Calculated properties

## ScRh$_{2}$Pt (P4/mmm)
DFT-HSE06 results
bulk modulus B: 214 GPa

## palmierite-type Ba$_{3}$Nb$_{2}$O$_{8}$ (R$\bar{3}$m), under biaxial strain of -1% in the (10$\bar{1}$0) plane
DFT-r2SCAN results
lowest zone-center optical phonon frequency (negative if imaginary): -48.36 cm-1
mean high-frequency relative permittivity: 3.577
directionally averaged long-wavelength refractive index: 1.891

## BeZn$_{2}$CdTe$_{4}$ (P$\bar{4}$2m)
DFT-r2SCAN results
enthalpy of formation: -0.5 eV atom⁻¹

## Ti$_{4}$MoWC$_{4}$ (Pm), under biaxial strain of -0.75% in the (001) plane
DFT-PBEsol results
remark: without LO-TO splitting
highest phonon wavenumber at q = 0 (without LO–TO splitting): 719 cm-1

## Sr$_{2}$NiCuAs$_{2}$ (P$\bar{6}$m2)
DFT-HSE06 results
volume: 22 Å^3/atom

## skippenite (Bi$_{2}$Se$_{2}$Te) (R$\bar{3}$m), sheared by +1.2% between the [1$\bar{1}$00] and [11$\bar{2}$0] axes
GFN1-xTB (tight binding) results
E$_{strain}$: 0.224 meV per atom
σ$_{shear}$: 0.220 GPa

## GdTaO$_{4}$ (P2/c), sheared by +4.5% between the [010] and [100] axes
DFT-HSE06 results
lowest zone-center optical phonon frequency (negative if imaginary): 102.9 cm-1

## Mg$_{4}$Zn$_{3}$CdIn$_{4}$ (P$\bar{4}$3m)
DFT-HSE06 results
enthalpy of formation: 0.0 eV atom⁻¹

## BeZn$_{4}$S$_{2}$Se$_{3}$ (R3m)
DFT-r2SCAN results
hole eff. mass (directional harmonic avg.): 0.390 m_0

## Al2BAs3 (I-4m2), +0.75% biaxial strain in the (001) plane
DFT-PBEsol results
lowest zone-center optical phonon frequency (negative if imaginary): 81.41 cm-1
lattice thermal conductivity at 300 K, averaged over x, y and z: 36.78 W m-1 K-1
κ$_{lat}$ ⊥ c at 300 K: 42.21 W m-1 K-1
lattice thermal conductivity (κ$_{xx}$ + κ$_{yy}$ + κ$_{zz}$)/3 at 300 K with one isotope per element: 37.09 W m-1 K-1

## body-centered cubic W
DFT (LDA) results
D(E) averaged from about 0.2 eV below to about 0.2 eV above E$_{F}$: 0.468 states/eV per atom
avg. Fermi velocity v$_{F}$: 8.460 10⁵ m/s
intraband plasma frequency ω$_{p}$ (isotropic average): 8.158 eV
orientationally averaged ρλ figure of merit: 7.466 10⁻¹⁶ Ω m²
experiment: plasma energy 6.2 eV (295 K, Drude fit); W (Im-3m): product of resistivity and mean free path 10.1 10⁻¹⁶ Ω m² (film, by Fuchs' model, Fuchs-Sondheimer fit of resistivity against thickness)

## Fr$_{2}$Ag$_{5}$AuS$_{4}$ (C2/m)
DFT-r2SCAN results
remark: doubtful: the cell and its end members may not have kept one structure
excess enthalpy over a mechanical mixture of P$\bar{3}$m1 FrAg$_{3}$S$_{2}$ and P$\bar{3}$m1 FrAu$_{3}$S$_{2}$: -5.594 meV per atom

## LiYCl$_{4}$ (C2/m), uniaxial strain ∥ [010]: +2%, transverse dimensions constant
r²SCAN+D3(BJ)-ATM results
E$_{strain}$: 1.718 meV per atom
σ$_{uniaxial}$ (tensile > 0): 1.078 GPa

## 1T-NbSe$_{2}$ (P$\bar{3}$m1), +1.5% uniaxial strain parallel to [1$\bar{1}$00]
GFN1-xTB (tight binding) results
lowest zone-center optical phonon frequency (negative if imaginary): 99.39 cm-1

## Sr2AlBiO6 (I4/m)
DFT-HSE06 results
calculated smallest direct gap: 2.489 eV

## cubic perovskite SrFeO$_{3}$
DFT-PBEsol results
magnetization M: 0.7 μB/atom
experiment: saturation moment per atom 0.7 μB (in a saturating field, 4 K, pulsed-field magnetization along [111])

## ordered Sn$_{0.5}$Si$_{0.5}$O$_{2}$ (Cmmm), -1% uniaxial strain parallel to [001]
DFT-r2SCAN results
remark: without LO-TO splitting
highest phonon wavenumber at q = 0 (without LO–TO splitting): 862 cm-1

## Ti4Co3Cu (Pmmm), +3% shear strain between [100] and [010]
DFT-PBEsol results
D(E) averaged from about 0.2 eV below to about 0.2 eV above E$_{F}$: 1.081 states/eV per atom
near-E$_{F}$ spin polarization: 6.61 %
maximum local spin moment: 0.352 Bohr magnetons
E$_{strain}$: 2.480 meV per atom
σ$_{shear}$: 2.022 GPa

## Ir$_{2}$Bi$_{2}$SeS (P2$_{1}$)
r²SCAN+D3(BJ) results
remark: doubtful
static k value: 26

## NiPtSn2 (P-3m1), on the lattice of NiPtBi2
DFT-PBEsol results
lowest zone-center optical phonon frequency (negative if imaginary): 82.65 cm-1

## CsAgTe (P-6m2)
PET-MAD-S 1.6 (machine-learned potential) results
volume: 38 Å^3/atom

## Zr2Nb (I4/mmm), on the lattice of Ta2Nb
DFT-PBEsol results
bulk resistivity × MFP, basal plane: 4.252 10⁻¹⁶ Ω m²
c-axis resistivity–mean free path product: 6.698 10⁻¹⁶ Ω m²

## ordered GaP$_{0.5}$As$_{0.5}$ (P3m1), sheared by +2.25% between the [11$\bar{2}$0] and [1$\bar{1}$00] axes
DFT-HSE06 results
calculated smallest direct gap: 1.495 eV
E$_{strain}$: 1.802 meV per atom
σ$_{shear}$: 1.185 GPa
experiment: GaP0.5As0.5 (alloy, F-43m): smallest direct gap 2.04 eV (polycrystal, 1e+17 carriers per cm³, 300 K, electroreflectance)

## PtBaTl₂O₄ (#119)
DFT-PBEsol results
lowest zone-center optical phonon frequency (negative if imaginary): -114.4 cm-1